{"compound": "BaAs₂O₆", "space_group": "No. 162", "method": "HSE06", "cell volume per atom [Å³/atom]": 13}
{"compound": "MgPo (magnesium polonide)", "space_group": "No. 216", "system": "(110)-oriented surface", "method": "r2SCAN+rVV10", "surface energy [J/m²]": 0.4}
{"compound": "Be2Si5N8", "space_group": "P-42m", "method": "r2SCAN", "net spin moment [μB/atom]": 0.0}
{"compound": "Ba2ZrTe2Se2", "space_group": "Pbam", "system": "temperature: 300", "method": "Boltzmann equation in r2SCAN+rVV10", "direction-averaged lattice contribution to the thermal conductivity at 300 K from Boltzmann transport theory at the r2SCAN level [W m⁻¹ K⁻¹]": 2.01, "r2SCAN BTE phonon thermal conductivity κ_ph in the direction of poorest heat conduction at 300 K [W m⁻¹ K⁻¹]": 1.64, "ratio of maximum to minimum directional lattice thermal conductivity at 300 K from the Boltzmann transport equation with the r2SCAN functional": 1.66, "average relative linewidth ⟨Γ/ω⟩ at 300 K from the r2SCAN phonon Boltzmann equation [%]": 3.13, "fraction of the phonon thermal conductivity carried by interband tunneling at 300 K (r2SCAN BTE) [%]": 8.38}
{"compound": "MgAg4", "space_group": "I4/m", "method": "r2SCAN", "mass per unit volume [g cm⁻³]": 8.69, "energy above the lowest-energy combination of other phases [meV/atom]": 2, "cohesive energy per atom [eV atom⁻¹]": 2.74, "density of states at the Fermi level [per eV per atom]": 0.27}
{"compound": "CdInPS", "space_group": "No. 160", "system": "no spin", "method": "HSE06", "enthalpy of formation [eV atom⁻¹]": -0.5}
{"compound": "CdI2-type hafnium(IV) selenide", "system": "(0001)-oriented surface", "method": "r2SCAN+rVV10", "surface energy [J/m²]": 0.2}
{"compound": "Be₂Si₃CN₄", "space_group": "No. 119", "method": "HSE06", "calculated minimum direct energy gap [eV]": 3.63, "mass per unit volume [g cm⁻³]": 3.28, "energy above the lowest-energy combination of other phases [meV/atom]": 40}
{"compound": "FeZn₃", "space_group": "No. 194", "system": "(0001)-oriented surface", "method": "r2SCAN", "surface energy [J/m²]": 1.1}
{"compound": "NiAlGe", "space_group": "No. 216", "method": "r2SCAN", "compression modulus [GPa]": 137}
{"compound": "Fe₃Al₂Si₃", "space_group": "No. 2", "method": "r2SCAN", "compression modulus [GPa]": 187, "expt.": "bulk modulus 152 GPa (polycrystal, 98% dense, ultrasonic sound velocities)"}
{"compound": "Sr₃CaB₈O₁₆", "space_group": "No. 3", "method": "r2SCAN, of the electrons alone, at long wavelengths", "birefringence": 0.133, "RI": 1.632}
{"compound": "Sc₃B₃N", "space_group": "No. 12", "system": "spin-orbit: if heavy", "method": "phonons alone in r2SCAN, at 300 K", "ρ_ph(300 K) from r2SCAN with any SOC correction [uOhm cm]": 44.39, "electron λ_mfp (300 K, r2SCAN, any SOC correction applied) [nm]": 7.6}
{"compound": "ZnBr₂ (zinc(II) bromide)", "space_group": "No. 122", "system": "temperature: 300", "method": "Boltzmann equation in PET-MAD, on a structure that the potential relaxed and DFT didn't", "MLIP-BTE ⟨κ_lat⟩ at 300 K [W m⁻¹ K⁻¹]": 0.95, "maximum directional lattice thermal conductivity κ_lat at T = 300 K (BTE with MLIP force constants) [W m⁻¹ K⁻¹]": 1.20, "min. principal κ_L (300 K, BTE, MLIP) [W m⁻¹ K⁻¹]": 0.83, "κ_ph anisotropy ratio (max/min, 300 K, MLFF + BTE)": 1.46, "isotopically pure mean κ_L at 300 K (MLIP, BTE) [W m⁻¹ K⁻¹]": 0.96, "avg. phonon linewidth/frequency (300 K, BTE, ML potential) [%]": 2.71}
{"compound": "Cu5V2O10", "space_group": "P21/c", "method": "r2SCAN+U", "calculated minimum direct energy gap [eV]": 1.52}
{"compound": "Ag₃Au₃Sn₁₀P₁₂", "space_group": "No. 160", "system": "temperature: 600, bands: hse06, carriers: holes, doping: 19", "method": "AMSET without the carriers' screening of phonons (r2SCAN's bands fitted to HSE06's, with spin-orbit coupling)", "polar optical phonon scattering rate of holes in the pure crystal at 600 K [per ps]": 45.4, "AMSET thermopower at 600 K for 10¹⁹ cm⁻³ hole doping [uV/K]": 481}
{"compound": "Sc₄As₃Te", "space_group": "No. 166", "method": "PBEsol", "shear modulus μ [GPa]": 55, "Young's modulus (Y) [GPa]": 136}
{"compound": "CuPtO₂", "space_group": "No. 53", "system": "temperature: 300", "method": "HSE06", "fractional four-phonon scattering rate Γ_4/Γ_tot of heat-carrying phonons at 300 K from the HSE06 Boltzmann transport equation (BTE) [%]": 10.3, "thermal-conductivity-weighted median phonon mean free path at 300 K from HSE06 BTE calculations [nm]": 242.2}
{"compound": "BaCa₃Sc₂Ta₂O₁₂", "space_group": "No. 201", "system": "(100)-oriented surface", "method": "r2SCAN", "surface energy [J/m²]": 1.3}
{"compound": "Mg₂HgZnTe₄", "space_group": "No. 82", "method": "HSE06", "calculated energy gap [eV]": 2.1}
{"compound": "Rb₄Al₂O₅", "space_group": "No. 14", "method": "HSE06", "calculated minimum direct energy gap [eV]": 4.09}
{"compound": "K₂NaTe₂I", "space_group": "No. 194", "method": "Meep, on r2SCAN+rVV10 with the gap of HSE06", "wire-grid polarizer extinction ratio at 193 nm [dB]": 26.7, "TM transmittance of the wire-grid polarizer at 193 nm [%]": 29}
{"compound": "CrTiVO₆", "space_group": "No. 7", "method": "r2SCAN+U", "enthalpy of formation [eV atom⁻¹]": -2.6}
{"compound": "Cu₂CdSiTeSe₃", "space_group": "No. 8", "method": "r2SCAN+rVV10 with independent particles and HSE06's gap, where absorption reaches 1 per μm", "photon energy at α = 1 × 10⁴ cm⁻¹ [eV]": 1.48}